First-principles data

[r2SCAN meta-GGA] Al, (0001) film, about 7 Å thick: DOS within ~0.2 eV of EF = 0.328 states/eV per atom
[DFT (PBE)] bronze-phase titania, (110)-oriented surface, film thickness 10.7 Å: IP = 7.20 eV; vs experiment: TiO2 (P42/mnm): ionisation energy 8.2 eV ((110) face)
[HSE06@PBE] Mg4SSe3 (P-6m2), (11-20) surface, 4.5 Å film: CBM depth below vacuum = 2.99 eV
[r2SCAN meta-GGA] TaWN2 (No. 25), neutral vacancy on the W sublattice, 32-atom supercell: average nearest-neighbor outward relaxation at the defect site = 0.067 Å, largest displacement of a host atom = 0.082 Å
[DFT (PBEsol)] Sc5GaN6 (No. 12): ΔHf = -1.74 eV atom⁻¹
[PBE+D3(BJ)] BiSbSeTe2 (R3m): V/N = 30.5 A^3/atom
[DFT (PBEsol)] ordered WGe0.5Si1.5 (No. 38), (010)-oriented surface, film thickness 6.9 Å (remark: doubtful): DOS within ~0.2 eV of EF = 0.645 states/eV per atom
[SevenNet-0 (machine-learned potential)] Pd4Co2Si3 (No. 38): V/N = 13.3 A^3/atom
[PW91] CuAu-ordered GaP0.5As0.5, neutral vacancy on the Ga sublattice, 32-atom supercell, elemental reference states (remark: doubtful: it includes the strain energy of another functional's geometry): energy of formation = 3.21 eV
[MACE-MPA-0 (machine-learned potential)] In3Ga2P2As3 (R3m), neutral Ga vacancy (next to 1 As and 3 P), 30-atom cell, from the pure elements: energy of formation = 2.53 eV
[HSE06@PBE] beta-NaFeO2-type zinc germanium nitride, (100)-oriented surface, film thickness 10.9 Å: calculated Eg = 2.31 eV; vs experiment: bulk ZnGeN2 (Pna21): band gap 3.3 eV (approximate value)
[DFT (PBE)] ordered Sc0.5Al0.5N (No. 123), (110)-oriented surface, film thickness 4.3 Å: CBM depth below vacuum = 2.51 eV
[r2SCAN+rVV10] Bi3SbTe6 (R3m), Ge substituting for Bi (site 2 of 3), 1 in 12: lattice parameter a = 4.333 Å, unit-cell edge length c = 62.41 Å, average of the 6 shortest interatomic distances from the doping site = 3.054 Å, atomic volume change ΔΩ/Ω0 = -1.732 %
[DFT-LDA] AuSn4 (No. 68), (110)-oriented surface, film thickness 11.4 Å: E_vac − EF = 4.38 eV
[GFN1-xTB (tight binding)] TiMoS4 (No. 187), neutral Ti-on-Mo antisite, 24-atom supercell: DOS within ~0.4 eV of EF = 0.548 states/eV per atom
[LAK] silicon dioxide (SiO2) (No. 2), neutral vacancy on the Si sublattice (site 1 of 2), 36-atom supercell (remark: doubtful: differences from other cells or methods may come from unequal k-meshes, smearings or other settings): maximum atom-resolved spin moment = 0.866 Bohr magnetons
[DFT (PBEsol)] Si5C3 (No. 215): V/N = 12.5 A^3/atom
[MEAM (force field)] metallic rhodium (Rh), (111)-oriented surface, film thickness 8.8 Å: surface formation energy = 2.60 J/m^2
[DFT (PBE)] Zr3CN2 (No. 139), neutral N-on-C antisite, 30-atom supercell: DOS within ~0.4 eV of EF = 0.276 states/eV per atom
[rSCAN] RhAl3 (No. 221), (111)-oriented surface, film thickness 17.7 Å (remark: doubtful: it includes the strain energy of another functional's geometry): surface formation energy = 0.59 J/m^2
[PET-OMat-S+D3(BJ) (machine-learned potential)] WSSe (Cm), neutral W vacancy (next to 1 S and 5 Se), 24-atom cell, from the pure elements: energy of formation = 4.70 eV
[DFT (PBE)] MnP-type PdSn, (010)-oriented surface, film thickness 4.0 Å: surface formation energy = 0.83 J/m^2
[PW91] ordered In0.8Ga0.2Sb (No. 44), (100)-oriented surface, film thickness 6.8 Å: CBM depth below vacuum = 4.30 eV
[r2SCAN meta-GGA] TiNbC2 (No. 166), neutral vacancy on the C sublattice, 28-atom supercell: average nearest-neighbor outward relaxation at the defect site = 0.097 Å, largest displacement of a host atom = 0.110 Å